NbScPb2O6 in Pmm2, orthorhombic by GGA-PBEsol => computed Eg 2.32 eV; vs experiment: NbScPb2O6 (alloy, Pm-3m): band gap 3.2 eV (optical absorption edge)
antiperovskite SnCa3O, +1.5% biaxial strain in the (001) plane by optB86b-vdW (remark: without LO-TO splitting) => highest Γ-point phonon frequency 318 cm-1
ordered PbSe0.25Te0.75 in R-3m, rhombohedral, -1.2% biaxial strain in the (0001) plane by GFN1-xTB (tight binding) => cell volume per atom 28.8 A^3/atom
Fe2ScLaO6 in R32, rhombohedral by GGA-PBEsol => calculated density 6.144 g cm⁻³, mean distance to the closest neighbouring atom 1.984 Å, unit-cell edge length a 5.335 Å, lattice constant c 12.88 Å, average of the 3 shortest interatomic distances from the Sc site 2.064 Å
ordered In0.5Ga0.5As0.5Sb0.5 in I-4m2, tetragonal by r²SCAN => calculated density 5.506 g cm⁻³, mean distance to the closest neighbouring atom 2.595 Å, unit-cell edge length a 8.639 Å, lattice constant c 12.32 Å
ordered Pd2Ge0.75Si0.25 in P-6m2, hexagonal by LAK => DOS near EF (about ±0.4 eV) 0.401 states/eV per atom
PbSrZr2O6 in P4/mmm by GGA-PBEsol => computed Eg 3.08 eV
Cd2HgS2Se in P3m1 by PET-OMAD-S (machine-learned potential) => E_form -0.46 eV/atom